Benchmark for Hf3Pd4P3 (Pnma)

Volume. Measurements give 15.40 Å³/atom (295 K, diffraction). Calculations give 15.52 Å³/atom with r2SCAN.